DFT results

Compound, Symmetry, Case, Method, Theoretical smallest direct gap [eV], expt.
tetragonal SrTe2 (100) surface, I4/mcm, thickness t = 10.4 Å, N12-SX, 1.969, -
trigonal KCdBiCl6, P312, -, DFT (PBEsol), 3.966, -
RbI3, Pnma, "(001) surface, 14.7 Å film", HSE06 hybrid DFT, 2.940, -
MgCuP, F-43m, "(110) surface, 4.1 Å film", optB88-vdW, 0.608, -
trigonal LiGeBiTe3, P3m1, -, HSE06 hybrid DFT, 1.396, -
rhombohedral AlP3 (11-20) surface, R-3m, thickness t = 10.6 Å, r2SCAN meta-GGA, 0.278, -
tetragonal MgAg2TiSe4 (100) surface, I-4, thickness t = 8.9 Å, HSE06 hybrid DFT, 2.026, -
rhombohedral magnesium nitride, R-3c, -, DFT-LDA, 1.352, Mg3N2 (Ia-3): band gap = 2.8 eV
monoclinic Ba2SiO2S2 (010) surface, P2_1/m, thickness t = 12.1 Å, HSE06 hybrid DFT, 4.418, -
rhombohedral Ba2AuP (11-20) surface, R3m, thickness t = 6.8 Å, HSE06 hybrid DFT, 1.243, -
SnGe3, I-42d, "(110) surface, 4.2 Å film, hydrogen-capped", HSE06 hybrid DFT, 2.608, -
CsCdAs, P4/nmm, "(100) surface, 11.5 Å film", HISS, 1.041, -